Calculated properties

Task: estimate the PET-MAD-S 1.6 (machine-learned potential) result for Sn2SiN4 in P2_1/m.
Answer: volume per atom 14.5 Å3/atom

Task: estimate the MACE-MPA-0 (machine-learned potential) result for Sn4SSeTe2 in R3m.
Answer: volume per atom 29.4 Å3/atom

Task: estimate the GAM result for MgCd3O4 in P-43m.
Answer: volume per atom 16.1 Å3/atom

Task: estimate the PBEsol result for Li2AlBSe4 in I-4.
Answer: volume per atom 20.2 Å3/atom

Q: What does rev-vdW-DF2 give for SnTiGe2Te2 in P4mm?
A: The volume per atom is 22.8 Å3/atom.

Q: What does optB88-vdW give for CsNaMgSe2 in I-4m2?
A: The volume per atom is 30.2 Å3/atom.

Q: What does MACE-MPA-0 (machine-learned potential) give for TiAl3 in Pm-3m (at p = 12 GPa)?
A: The volume per atom is 14.3 Å3/atom.

Task: estimate the PET-OMat-S (machine-learned potential) result for NiCuP2 in P-3m1.
Answer: volume per atom 13.5 Å3/atom

Q: What does OFR2 give for RhPt in R-3m?
A: The volume per atom is 14.3 Å3/atom.

Task: estimate the SevenNet-l3i5 (machine-learned potential) result for Hf2MnRh in P4/mmm ([110] axis strained uniaxially by +0.8%).
Answer: volume per atom 17.0 Å3/atom

Q: What does HSE06 give for YGe3 in Cmcm ([010] axis strained uniaxially by +1%)?
A: The volume per atom is 20.6 Å3/atom.

Task: estimate the r²SCAN+D4 result for BSi2As in I-42d (at p = 4.5 GPa).
Answer: volume per atom 15.5 Å3/atom

Task: estimate the MACE-MPA-0 (machine-learned potential) result for RbFeSe2 in C2/c (ε_biax = +0.8% in the (010) plane).
Answer: volume per atom 29.1 Å3/atom

Q: What does rigid-ion Morse (force field) give for argutite (GeO2) ([001] axis strained uniaxially by +1%)?
A: The volume per atom is 9.4 Å3/atom.
Experiment gives unstrained GeO2 (P42/mnm) a volume of 9.23 Å³/atom (diffraction).

Q: What does PET-OMat-S (machine-learned potential) give for CaLaRu4P4 in Cmmm?
A: The volume per atom is 17.1 Å3/atom.

Task: estimate the GFN1-xTB (tight binding) result for GeSiC2 in P-4m2.
Answer: volume per atom 11.8 Å3/atom